HMnOCl (Cmc21, No. 36), neutral antisite manganese on the chlorine sublattice, 32-site supercell
functional: r2SCAN
calculated widest gap near the Fermi level: 0.664 eV
calculated gap between filled and empty levels: 0.664 eV

Sr2NiPoO6 (C2/m, No. 12), selenium atom occupying an oxygen lattice site (5-fold site), 1 out of 18
functional: PBEsol0
remark: doubtful: the cell isn't fully relaxed
calculated widest gap near the Fermi level: 1.446 eV
calculated gap between filled and empty levels: 1.446 eV

SnGeSi2O8 (P2, No. 3), neutral oxygen monovacancy (site 1 of 4), 24-site supercell
functional: HSE06
calculated widest gap near the Fermi level: 3.705 eV
calculated gap between filled and empty levels: 3.705 eV

BiTaO4 (P-1, No. 2), iron atom occupying a tantalum lattice site (site 2 of 2), 12.5% Fe doping
functional: PBEsol
remark: doubtful: the cell isn't fully relaxed
calculated widest gap near the Fermi level: 0.690 eV
calculated gap between filled and empty levels: 0.600 eV
experiment: undoped BiTaO4 (P-1): band gap 3.06 eV (powder, UV-vis diffuse reflectance)

Cd2Zn3SSe4 (R3m)
functional: HISS
calculated widest gap near the Fermi level: 2.294 eV
calculated gap between filled and empty levels: 2.294 eV

NaLiZnO2 (P3m1, No. 156), aluminum atom occupying a zinc lattice site, 1 out of 9
functional: HSE06
calculated widest gap near the Fermi level: 3.182 eV
calculated gap between filled and empty levels: 0.000 eV

Sb4SeTe5 (Cm, No. 8), neutral tellurium monovacancy (site 2 of 5), 30-site supercell
functional: M06
remark: doubtful
calculated widest gap near the Fermi level: 1.175 eV
calculated gap between filled and empty levels: 1.175 eV

NiIn2GeO6 (R3, No. 146), iron atom occupying a germanium lattice site, 1 out of 4
functional: HISS
calculated widest gap near the Fermi level: 3.006 eV
calculated gap between filled and empty levels: 0.000 eV
net spin moment of the cell: 12 μB
largest spin moment on one atom: 4.037 μB

LiNbO3-type ZnTiO3, lead atom occupying a titanium lattice site, 1 out of 8
functional: r2SCAN+rVV10
calculated widest gap near the Fermi level: 2.577 eV
calculated gap between filled and empty levels: 2.577 eV
experiment: undoped ZnTiO3 (R-3): band gap 3.06 eV

TaCoGe (F-43m), Ni substituting for Co, 1 in 8
functional: r2SCAN+rVV10
calculated widest gap near the Fermi level: 1.268 eV
calculated gap between filled and empty levels: 0.000 eV

Ca2SnGeSe4 (P2/m, No. 10)
functional: r2SCAN
calculated widest gap near the Fermi level: 1.229 eV
calculated gap between filled and empty levels: 1.229 eV

Te2Br (Pnma, No. 62), iodine atom occupying a tellurium lattice site (site 1 of 4), 1 out of 32
functional: r2SCAN
calculated widest gap near the Fermi level: 0.245 eV
calculated gap between filled and empty levels: 0.000 eV
experiment: undoped Te2Br (phase not stated): optical gap 0.6 eV (powder, diffuse reflectance)

WMo2Se2Te4 (P-6m2, No. 187), bismuth atom occupying a tellurium lattice site (site 2 of 2), 1 out of 16
functional: HISS
remark: doubtful: the run may have ended in a false, metastable or unconverged electronic or spin state
calculated widest gap near the Fermi level: 0.272 eV
calculated gap between filled and empty levels: 0.000 eV
net spin moment of the cell: 0.000 μB
largest spin moment on one atom: 0.985 μB

Mg2Cd3S3Se2 (Imm2, No. 44), arsenic atom occupying a sulfur lattice site (site 2 of 3), 1 out of 9
functional: HSE03
calculated widest gap near the Fermi level: 1.110 eV
calculated gap between filled and empty levels: 0.598 eV
net spin moment of the cell: 1 μB
largest spin moment on one atom: 0.425 μB

SrMn2F6 (C2/m, No. 12)
functional: DD-RSH-CAM
remark: not the ground state
calculated widest gap near the Fermi level: 9.071 eV
calculated gap between filled and empty levels: 9.071 eV
largest spin moment on one atom: 4.500 μB

MgZnGe3O8 (Cm, No. 8), neutral interstitial magnesium, 26-site supercell
functional: PBEsol
calculated widest gap near the Fermi level: 2.081 eV
calculated gap between filled and empty levels: 2.081 eV